First-principles data

We ran GGA-PBE on ordered GaAs₀.₂Sb₀.₈ [I-4m2, tetragonal] and found that its mean atomic volume is 28.7 Å3/atom.
We ran SevenNet-l3i5 (machine-learned potential) on ScInSiGeO7 [C2] (C2 order with 0% unlike pairs) and found that its mean atomic volume is 12.6 Å3/atom.
We ran SevenNet-l3i5+D3(BJ) (machine-learned potential) on bromine trifluoride [Cmc2₁, orthorhombic] and found that its mean atomic volume is 15.6 Å3/atom. Experimentally, it has a volume of 16.07 Å³/atom (diffraction).
When cubic strontium titanium oxide [Pm-3m, cubic] (-2% uniaxial strain parallel to [110]) is calculated with r2SCAN+rVV10, the mean atomic volume is 11.7 Å3/atom. Experimentally, unstrained SrTiO3 (Pm-3m) has a volume of 11.91 Å³/atom (diffraction).